First-principles data

Calculations on Cu1 Si2 Sr1 (space group P2_1/m) with PBEsol yield a unit-cell parameter a of 4.282 Å, a lattice parameter b of 4.008 Å, a lattice parameter c of 8.937 Å, a crystal density of 4.623 g/cm3, an average nearest-neighbor distance of 2.587 Å and an average bond length from Si to its 3 closest atoms of 2.410 Å.

With HSE06, we obtain for the (010) surface of BaAgSbSe3 (space group P21/m) (12.7 Å film) a theoretical E_g (direct) of 1.782 eV.

With r2SCAN, we obtain for a neutral Al vacancy in Au5Al (space group P-62m) (36-atom cell) an average DOS within approximately ±0.4 eV of the Fermi level of 0.291 states/eV per atom.

With HSE06, we obtain for a (11-20)-oriented surface of C4 Hf1 Si2 Ta1 (space group P3m1) (4.9 Å thick film) a theoretical E_g of 0.00 eV.

Calculations on a neutral interstitial H atom in Cd3 Mg1 O4 (space group Cmmm) (32-site supercell) with r2SCAN yield a maximum atomic displacement in the host lattice of 0.358 Å.

Calculations on Ca3 Pt4 Si2 (space group C2/m) with r2SCAN yield a unit-cell parameter a of 10.60 Å, a lattice parameter b of 4.248 Å and a lattice parameter c of 8.379 Å.

With AM05, we obtain for Ga on the Al site in Al1 Ca1 Cu2 S4 (space group I-42m) (1 out of 4) (remark: doubtful: it includes the strain energy of another functional's geometry) a substitution energy of 0.79 eV.

With LDA, we obtain for Ba3 P2 S8 (space group P-3m1) a theoretical E_g of 1.60 eV.

Calculations on a (0 1 0)-oriented surface of Al2 In1 N5 Sc2 (space group Imm2) (6.6 Å thick film) with r2SCAN yield a surface energy γ of 1.09 J/m2.

With r2SCAN, we obtain for Mn1 P1 Pt5 (space group P4/mmm) an average DOS within approximately ±0.4 eV of the Fermi level of 0.428 states/eV per atom, a spin polarisation of the electronic states near the Fermi level of 22.83 %, a highest spin moment of any atom of 4.281 μB and an orbital magnetic moment μ_L of the most magnetic species of 0.021 μB. In experiments on Mn1 P1 Pt5 (P4/mmm), the ordered moment is 3.051 μB (for Mn, 9 K, powder neutron diffraction).

With PBEsol+DMFT, we obtain for Ba3 Cr2 O8 (space group R-3m) a largest lasting magnetic moment of any d shell in the paramagnetic regime of 0.900 μB and a maximum instantaneous local moment of a d shell of 1.777 μB.

Calculations on the (10-10) surface of SnSiGe2 (space group P-3m1) (10.7 Å film, hydrogen-capped) with r2SCAN+SOC yield an ionisation energy of 4.45 eV.

Calculations on Pb3 Se2 Te1 (space group P2/m) with HSE06 yield a theoretical E_g (direct) of 0.622 eV.

Calculations on a (11-20)-oriented surface of La3 N2 S1 (space group P-3m1) (5.7 Å thick film) with PBEsol yield a surface energy γ of 1.35 J/m2.

With HSE12, we obtain for a (0 1 0)-oriented surface of Au1 Se3 Sr1 Y1 (space group P2_1/m) (4.1 Å thick film) an electron affinity χ of 3.23 eV.

Calculations on a (0 0 1)-oriented surface of cubic Zr2C (7.0 Å thick film) with r2SCAN+SOC yield a surface energy γ of 1.84 J/m2.